DFT results

Crystal  System  experiment  Theory  Remark  Result
HBr adsorbed on dried amorphous SiO2, with strained, exposed Si and 1.4 free OH per nm²  coverage 0.69 per nm², intact  -  RPBE-D3//r2SCAN+rVV10  the same calculation in r2SCAN+rVV10 missed its lab check; one small patch, and a learned potential made the glass; the surface is metastable, as it has a lower form  adsorption energy (negative if bound) -0.35 eV
(0001) graphite surface  one impact of a neutral 30 eV Ar atom, incident along the normal, on a line that passes 0.70 Å from C at the top and 0.72 Å from C at the top, slab at 0 K, depths below the host's highest atom, negative above it  -  r2SCAN molecular dynamics  one trajectory, not a mean  kinetic energy of the projectile (at 71 fs) 1.21 eV; kinetic energy of the projectile (at 96.4 fs) 1.47 eV; kinetic energy of the projectile (at 118 fs) 1.89 eV; kinetic energy of the projectile (at 137.3 fs) 2.12 eV; kinetic energy of the projectile (at 156.9 fs) 2.15 eV
electron-attachment-induced PH3 loss from gas-phase AlCl3(PH3) giving AlCl3⁻  -  -  B2GP-PLYP-D3(BJ)//ωB97X-D3(BJ)  not checked against measurements  thermochemical threshold energy at 0 K -0.47 eV
CsCl-type RuAl  -  formation enthalpy -124.1 kJ/mol (powder, direct synthesis calorimetry)  optB88-vdW//rev-vdW-DF2 in VASP  -  energy of formation -0.6 eV per atom
a-Ga-Zn-O (cation ratio Ga:Zn = 2:1)  O atom (bonded to 3 Ga; 3.07 Å from the defect) at an O vacancy (charge 0; the missing O was bonded to 3 Ga; nearest metals Ga at 1.4 Å, Ga at 1.6 Å, Ga at 2.3 Å, Zn at 3.2 Å and Ga at 3.3 Å)  -  DFT (r2SCAN)  not checked against measurements; a learned potential made the glass; with the core hole its sign may differ  initial-state O 1s binding-energy shift (relative to its element's mean in the defect-free film) 0.24 eV; initial-state O 1s binding-energy shift (relative to the same atom without the defect) -0.03 eV
isolated system of one neutral hydrogen atom and one neutral krypton atom  lowest electronic state found, relative to the separate atoms  -  scalar-relativistic PBE0  not checked against measurements  interaction energy (1.2 Å apart) 4.831 eV; interaction energy (1.3 Å apart) 3.540 eV; interaction energy (1.4 Å apart) 2.625 eV; interaction energy (1.5 Å apart) 1.961 eV; interaction energy (1.6 Å apart) 1.471 eV; interaction energy (1.8 Å apart) 0.836 eV
vdW heterobilayer (top layer SnS2, bottom layer GaSe, parallel alignment, AbbA BcA stacking)  sites lettered from the bottom, anions in capitals, strained to a common lattice  -  optB86b-vdW  not checked against measurements  valence band maximum relative to the vacuum above -6.088 eV; conduction band minimum relative to the vacuum above -5.466 eV
F-43m GaAs host with beryllium incorporated at 3.7% of the gallium lattice positions (8.1×10²⁰ cm⁻³)  periodic array of neutral dopants, at the undoped r2SCAN lattice, no spin-orbit coupling  -  DFT (r2SCAN)  not checked against measurements  energy of the conduction valley at L relative to the band edge (undoped host) 0.410 eV; change on doping in the energy of the conduction valley at L relative to the band edge -0.015 eV
am-InGaZnO4  Zn atom (bonded to 4 O; 2.78 Å from the defect) at an O vacancy holding two H (charge +2; as one H on metal and a hydroxyl; the missing O was bonded to 1 In, 1 Ga and 1 Zn; nearest metals Zn at 1.9 Å, Ga at 2.0 Å, In at 2.5 Å, Ga at 2.7 Å and Ga at 3.1 Å)  -  LAK on r2SCAN geometries  such values missed their lab check; a learned potential made the glass  quadrupole coupling C_Q of ⁶⁷Zn -19.5 MHz
amorphous In-Ga-Zn oxide (In:Ga:Zn = 2:2:1)  In atom (bonded to 5 O at 2.04 to 2.30 Å), defect-free, quenched sample 5  -  LAK on r2SCAN geometries  such values missed their lab check, which had only other elements; a learned potential made the glass  quadrupole coupling C_Q of ¹¹⁵In -145 MHz
dissociation of adsorbed CHCH2CCCHCHC into adsorbed CHCHCCCHCHC and H on Ir(211)  -  -  r2SCAN+rVV10//rev-vdW-DF2  the same calculation in rev-vdW-DF2 missed its lab check  activation barrier from the adsorbed reactant 0.85 eV
gaseous Bi(OtBu)3  name: tris(tert-butoxo)bismuth  -  ωB97M-V without VV10//ωB97X-D3(BJ)  not checked against measurements  mean static electronic polarizability 30.4 Å³